We ran r2SCAN on HfFe in Fd3̄m, no. 227 and found that its G-modulus is 68 GPa and its Young modulus is 175 GPa.

When Th₃Ni₄Sb₄ in I4̄2m, no. 121 is calculated with r2SCAN, the theoretical min. direct gap is 0.89 eV.

When Nb9O21(PO4) in I-4 is calculated with r2SCAN, the formation energy per atom is -2.9 eV atom⁻¹.

When Ta3Al in Pm-3n is calculated with PBEsol, the total magnetic moment per atom is 0.0 μ_B/atom.

Measurements on RhHg2 (P4/mmm) find a formation enthalpy of -13.6 kcal/mol (vapour pressure). We ran r²SCAN+rVV10 on RhHg2 in P4/mmm and found that its formation energy per atom is 0.0 eV atom⁻¹.

We ran r²SCAN+rVV10 on CsY₁₀O₁₀ in I4/mmm, no. 139 and found that its theoretical band-gap energy is 0.0 eV.

We ran r2SCAN on TaNbC₂ in P6₃/mmc, no. 194 and found that its slope of wavenumber versus pressure for the highest mode at the Brillouin zone centre is 2.91 cm⁻¹ per GPa, its mode Grüneisen parameter of the highest-frequency zone-center phonon is 1.29, its pressure derivative of the highest Raman-active phonon frequency is 2.91 cm⁻¹ per GPa, its lowest Grüneisen coefficient of Brillouin-zone-centre vibrations with frequencies exceeding 50 cm⁻¹ is 1.29, its bulk modulus under hydrostatic pressure is 323 GPa and its ω_max(Γ) without LO-TO splitting is 725 1/cm.

In the lab, C7N2S2F5 (C2/c) shows a volume of 13.47 Å³/atom (90 K, diffraction). When C₇N₂S₂F₅ in C2/c, no. 15 is calculated with r²SCAN+rVV10, the volume is 13 Å³ per atom.

We ran r²SCAN+rVV10 on CuSc₁₅Ge₈Se₃₂ in C2/m, no. 12 and found that its formation energy per atom is -1.3 eV atom⁻¹.

When LiNiSn(001) surface in Pnma, no. 62 (nonmagnetic calculation) is calculated with r2SCAN, the E_surf is 1.0 J/m².

When Tb6Zr6N11 in Cm is calculated with r2SCAN (remark: 4f levels left out), the theoretical band-gap energy is 0.0 eV.

When V₉N₄(011̄2) surface in R3̄m, no. 166 is calculated with r2SCAN, the E_surf is 2.8 J/m².

We ran r²SCAN+rVV10 on NaNbMo₃Se₆S₂ in P6₃/mmc, no. 194 and found that its G-modulus is 26 GPa and its Young modulus is 64 GPa.

We ran r2SCAN on Nb₄C₅ in Pm, no. 6 and found that its volume is 11 Å³ per atom.

When the Oᵢ defect in C40 NbSi₂ in P6₂22, no. 180 is calculated with r2SCAN (remark: in a cell of 18 atoms), the interstitial oxygen binding energy is 0.41 eV and the ΔV on adding one O atom is 9.6 Å3.

We ran PBEsol on CuZr₂N₂S₂ in P2/m, no. 10 and found that its total magnetic moment per atom is 0.0 μ_B/atom.